## Y2AsPO8 [I-4m2, #119]
HSE06@PBE results
calculated minimum direct band gap: 6.310 eV

## Y2LuScO6 [P3m1], +1.5% biaxial strain in the (0001) plane
SevenNet-0 (machine-learned potential) results
average volume per atom: 13.1 Å3/atom

## NaZn2Ge2 [I4/mmm], +1% uniaxial strain along [001]
MACE-MPA-0 (machine-learned potential) results
lowest zone-center optical phonon frequency (negative if imaginary): 18.86 cm-1

## chlorargyrite (silver(I) chloride), +1.6% axial strain in the [001] direction
LDA results
calculated minimum direct band gap: 2.628 eV
measured: unstrained AgCl (Fm-3m): smallest direct gap = 5.15 eV

## half-Heusler LuPtBi
r2SCAN results
average volume per atom: 24.3 Å3/atom

## Fe7Co [Im-3m, #229], (001) biaxial strain, ε = -2.4%
EAM (force field) results
E(ε) − E(0): 7.644 meV/atom
mean in-plane normal stress in the tension-positive convention: -4.246 GPa

## 24R-carborundum, external pressure of 3 GPa
LDA results
lattice constant a: 3.054 Å
length of lattice vector c: 59.92 Å
ρ: 3.301 g/cm^3
nearest-neighbor distance averaged over all atoms: 1.870 Å
minimum first-shell coordination distance d_min of C: 1.869 Å
maximum distance from C to its first-shell neighbors: 1.878 Å
measured: SiC (27R, R3m) at ambient pressure: a = 3.08, c = 68 Å; SiC (α, P63mc) at ambient pressure: density = 3.17 g/cm³ (ceramic, sintered with B and Al additions, about 99% dense)

## CoNiAl [Cm, #8]
LDA results
density of states within about 0.2 eV of the Fermi energy: 1.031 states/eV per atom
DOS spin polarization near E_F: -12.70 %
maximum site-projected spin moment: 0.340 μ_B

## CoPt2Al [R3m, #160], using the CoPt2Ni cell parameters
PBEsol results
magnetic moment per atom: 0.28 Bohr magnetons per atom

## Ga3P2As [I-4m2, #119]
r2SCAN results
VRH shear modulus G: 51.27 GPa
E_Hill: 127.7 GPa
stiffness matrix element C11: 167.4 GPa
stiffness matrix element C12: 26.82 GPa
stiffness matrix element C13: 57.86 GPa

## ordered MnSe0.25Te0.75 [P4mm, #99]
LAK results
remark: not the ground state
magnetic moment per atom: 1.32 Bohr magnetons per atom

## 2H-zinc(II) sulfide, (0001) biaxial strain, ε = -2%
PBE results
lattice constant a: 3.769 Å
length of lattice vector c: 6.382 Å
ρ: 4.121 g/cm^3
nearest-neighbor distance averaged over all atoms: 2.332 Å
minimum first-shell coordination distance d_min of Zn: 2.332 Å
maximum distance from Zn to its first-shell neighbors: 2.352 Å
measured: unstrained ZnS (hexagonal, P63mc): a = 3.822, c = 6.259 Å; unstrained ZnS (wurtzite 2H, P63mc): density = 4.09 g/cm³ (X-ray density)

## PtRu2CoSi4 [Pm, #6]
PBEsol results
calculated band gap: 0.00 eV

## ordered AlSe0.25S0.75 [Pm, #6]
PBEsol results
formation energy: -0.76 eV atom⁻¹

## Ag2S (silver(I) sulfide) [Pn-3m, #224]
PBE+D3 results
average volume per atom: 26.3 Å3/atom
measured: Ag2S (P21/c): volume = 18.95 Å³/atom (diffraction)

## InGe [P63/mmc]
rev-vdW-DF2 results
density of states within about 0.2 eV of the Fermi energy: 0.472 states/eV per atom